Experiment gives BaNd2CoO5 (Immm) a volume of 14.87 Å³/atom (diffraction). According to r2SCAN+U, BaNd₂CoO₅ (Immm) has an atomic volume of 15.0 Å³/atom.